Computed values

Ba2OsO6 in Fm-3m by HSE06 => theoretical least direct gap 2.28 eV, theoretical band gap with spin-orbit coupling 2.20 eV
CuBaK in P-3m1, trigonal by r2SCAN => volume 48.0 Å³ per atom
LuLa3BaSi3O13 in P2_1, monoclinic by r2SCAN => net moment 0.00 μB per atom
Mg13LuCaLiSe15S in R3m, rhombohedral by r2SCAN => density 4.32 g/cm³, energy above competing phases 37 meV/atom, cohesive energy 3.78 eV/atom
TbNd2Na2Te2Se3 in R3m, rhombohedral, wavelength: 633, thickness: 10 by r2SCAN => contrast of the reflectance between polarisations at 633 nm 26 points
rutile ruthenium dioxide(101) surface by r2SCAN => work function 5.31 eV [lab value: RuO2 (P42/mnm): work function 4.95 eV (uniformly oxidised above 600 C)]
Pr3HfAs2F7 in P63/mmc by r2SCAN => energy of formation -3.54 eV per atom
antifluorite lithium telluride in Fm-3m, cubic by r²SCAN+rVV10 => volume 22.7 Å³ per atom [lab value: volume 22.93 Å³/atom (diffraction)]
Ga2ZnGeN4 in Pc, monoclinic by r2SCAN => density 6.10 g/cm³, energy above competing phases 7 meV/atom, cohesive energy 4.26 eV/atom
PtSe in P4_2/mmc, tetragonal by HSE06 => volume 21.6 Å³ per atom
AlScTeO6(10-12) surface in P-31c, trigonal by r2SCAN => ionization potential 7.10 eV
Ge2Nb4O11S in Pc, monoclinic by r²SCANh => theoretical least direct gap 1.80 eV, density 4.99 g/cm³
LaZnPO in P4/nmm by r²SCAN+rVV10 => net moment 0.00 μB per atom
V2Mn2Pb3SiO12 in I4_1/acd, tetragonal by r²SCAN+U (remark: the magnetic order is undecided) => net moment 0.50 μB per atom
CdMn3SeS3 in P3m1, temperature: 300 by Boltzmann equation in r²SCAN (remark: without scattering by spins) => mean lattice thermal conductivity at 300 K by the Boltzmann equation in r2SCAN 4.98 W/(m K), lattice thermal conductivity in r2SCAN at 300 K in the worst direction 2.54 W/(m K), ratio of the lattice thermal conductivity in r2SCAN at 300 K in the best direction to that in the worst 2.4
SnTi3O8 in P-4m2, tetragonal by HSE06 => net moment 0.00 μB per atom